Simulation summary

Q: What does HSE06, on the structure from HSEsol, of the electrons alone, at long wavelengths give for pyrochlore Y2Ti2O7?
A: The HSE06 refractive index is 2.202 and the HSE06 birefringence is 0.000.
In experiments on it, the refractive index is 2.34 (quoted bulk value).

Q: What does r2SCAN give for Ca2LuS3 in P-3m1?
A: The crystal density is 4.52 g/cc, the E_hull (compound itself excluded from the hull) is 8 meV atom⁻¹, the cohesive energy Ec is 5.22 eV atom⁻¹ and the total density of states (TDOS) at EF is 0.20 per eV per atom.